In3Al2N2As3 [R3m, rhombohedral], in the unit cell of In3Al2N2P3 by DFT (LDA) => density of states within about 0.2 eV of the Fermi level 0.071 states/eV per atom
Ni3In [I4/mmm, tetragonal] by DFT-HSE06 => formation energy 0.0 eV/atom; vs lab value: Ni3In (P63/mmc): formation enthalpy = -47.1 kJ/mol, or -0.122 eV per atom (at 298 K)
LiPtGa [P63/mmc, hexagonal], in the unit cell of ZrPtGa by MS0 => theoretical band gap 0.0 eV
BeZn2O3 [Imm2, orthorhombic] by DFT-r2SCAN => formation energy -2.0 eV/atom
V4NiPd [Cmmm, orthorhombic] by SevenNet-l3i5 (machine-learned potential) (remark: without LO-TO splitting) => highest zone-center phonon frequency 257 cm-1
ordered Hf0.5Ti0.5Ir [Imma, orthorhombic] by vdW-DF => formation energy -0.9 eV/atom
CuIn4AlTe8 [P-42m, tetragonal] by DFT-HSE06 => theoretical band gap 1.2 eV
Y2Zn2Te [P-6m2, hexagonal] by DFT-PBEsol => elastic constant C33 87.90 GPa, elastic constant C44 51.28 GPa, Drude plasma energy (mean over directions) 2.652 eV, Drude plasma energy (in the basal plane) 2.908 eV, resistivity times mean free path, ρλ (mean over directions) 27.98 10⁻¹⁶ Ω m², resistivity times mean free path, ρλ (in the basal plane) 24.64 10⁻¹⁶ Ω m²
Ga4BAs3Sb2 [R3m, rhombohedral] by PET-OMat-S (machine-learned potential) => formation energy 0.0 eV/atom
Zr2CB [P4mm, tetragonal] by DFT-HSE06 => density of states within about 0.4 eV of the Fermi level 0.310 states/eV per atom
Cu2GaBS4 [I-42m, tetragonal] by DFT-r2SCAN => hole mass (harmonic mean over directions) 0.461 m_e
CaO3 [Aea2, orthorhombic] by DFT-r2SCAN => mean electron effective mass 1.41 m_e
IrNiSb [P4/nmm, tetragonal] by DFT-r2SCAN => theoretical band gap 0.0 eV
Lu2Zn2Al4SiGe [Amm2, orthorhombic], in the unit cell of La2Zn2Al4SiGe by DFT-HSE06 => theoretical band gap 0.0 eV
AgCuIn2Te4 [I-42m] by PET-OMat-S (machine-learned potential) => elastic constant C44 22.21 GPa, Poisson's ratio (Hill average) 0.329, longitudinal speed of sound in a polycrystal 3.245 km/s, transverse speed of sound in a polycrystal 1.639 km/s, elastic Debye temperature 170.5 K
WVIr2 [P4/mmm] by DFT-r2SCAN => theoretical band gap 0.0 eV